Simulation summary

- cubic W (Pm-3n): r²SCAN bulk modulus K 318 GPa [experiment: W (bcc, Im-3m): bulk modulus 311 GPa (single crystal, 300 K, adiabatic)]
- rhombohedral Ti-Nb-Ru compound Ti₂Nb₂Ru (R-3m): HSE06 bulk modulus K 178 GPa
- cubic strontium calcium silicide (SrCaSi) (F-43m): PET-OMat-S (machine-learned potential) bulk modulus K 32 GPa
- YSO (Cmce): PBEsol bulk modulus K 111 GPa
- rhombohedral Ca-Cu-Al compound Ca₂CuAl₃ (R-3m): PBEsol bulk modulus K 64 GPa
- orthorhombic La₂NiPdMn₂Ge₄ (C222): PBEsol bulk modulus K 107 GPa
- tetragonal hafnium titanium niobium germanide (HfTiNb₂Ge₂) (I4mm): HSE06 bulk modulus K 156 GPa
- rhombohedral CSi₉ (R3m): PET-MAD-S 1.6 (machine-learned potential) bulk modulus K 99 GPa
- tetragonal PbCd₄SeTe₄ (I4/mmm): PBEsol bulk modulus K 54 GPa
- tetragonal Ca₂SbBr (P4/mmm): MACE-MPA-0 (machine-learned potential) bulk modulus K 36 GPa
- InGaSe2 (R-3m): PET-OMAD-S (machine-learned potential) bulk modulus K 51 GPa
- L12 Pd₃Sn (Pm-3m): PBEsol bulk modulus K 179 GPa
- monoclinic magnesium beryllium cadmium telluride (Mg₃Be₂CdTe₆) (Cm): PBEsol bulk modulus K 43 GPa
- orthorhombic calcium zinc oxide (CaZn₂O₃) (Immm): PBEsol bulk modulus K 136 GPa
- rhombohedral potassium sodium lithium antimonide (KNaLiSb) (R3m): PBEsol bulk modulus K 14 GPa
- cubic palladium thallium bromide (PdTl₂Br₆) (Fm-3m): PBEsol bulk modulus K 21 GPa
- monoclinic scandium vanadium oxide (ScVO₄) (P2/c): PBEsol bulk modulus K 160 GPa [experiment: ScVO4 (zircon, I41/amd): bulk modulus 178 GPa (300 K, high-pressure powder XRD)]
- Ti2Pt (I4/mmm): MACE-MPA-0 (machine-learned potential) bulk modulus K 184 GPa
- cubic Sr-Ca-Ag compound SrCa₃Ag (Pm-3m): PBEsol bulk modulus K 22 GPa
- orthorhombic Pd-Au-Ga compound PdAu₂Ga (Fmmm): PET-OMat-S (machine-learned potential) bulk modulus K 125 GPa
- orthorhombic InGa₃P₂Sb₂ (Amm2): PBEsol bulk modulus K 60 GPa
- orthorhombic Zn₄SSe₂Te (Pmm2): PET-OMAD-S (machine-learned potential) bulk modulus K 61 GPa
- HfPbSe3Te (P3m1): r2SCAN+D3(BJ) bulk modulus K 30 GPa
- hexagonal sodium lithium antimonide (Na₂LiSb) (P6₃/mmc): PET-OMat-S (machine-learned potential) bulk modulus K 22 GPa
- rhombohedral Ba-Mg-Zn compound Ba₂Mg₃Zn (R-3m): PBEsol bulk modulus K 25 GPa
- orthorhombic MgHg₂SSe₂ (Cmc2₁): PBEsol bulk modulus K 52 GPa
- Pt4Al3Sn5 (P-43m): PBEsol bulk modulus K 121 GPa
- Hf2LiGa (Fm-3m): PET-MAD-S 1.6 (machine-learned potential) bulk modulus K 87 GPa
- tetragonal Ba-Y-Zn compound BaYZn (P4/mmm): PET-MAD-S 1.6 (machine-learned potential) bulk modulus K 30 GPa
- ScGa2AlN4 (Cmmm): PBEsol bulk modulus K 230 GPa
- triclinic Ba₂CaB₂Se₄O₂ (P-1): r²SCAN bulk modulus K 34 GPa
- cubic magnesium zinc silicide (MgZn₇Si₄) (P-43m): HISS bulk modulus K 78 GPa